First-principles data

| Crystal | Space group | System | Theory | Result | observed |
|---|---|---|---|---|---|
| Zn6S2Te3Se | P1 | - | HSE06 | lattice constant a 7.122 Å; b lattice parameter 7.138 Å; cell parameter along the c axis 7.139 Å; D_calc 5.143 g/cm³; avg. NN distance rNN 2.443 Å; d_min(S–first shell) 2.342 Å | - |
| HgCd5Se4Te2 | P3m1 | - | r2SCAN | second-order elastic constant C44 11.79 GPa; Poisson's ratio (Hill) 0.363; polycrystalline longitudinal sound velocity 3.325 km/s; aggregate shear-wave velocity VS 1.541 km/s; Debye temperature ΘD from the average sound velocity 164.3 K | - |
| YO3 | Cmcm | - | r2SCAN | volume 11.4 Å³/atom | - |
| MoP | P-6m2 | -2% biaxial strain in the (11-20) plane | PBEsol+DMFT | calculated E_gap 0.00 eV | unstrained MoP (P-6m2): band gap = 0 eV (a metal, no gap) |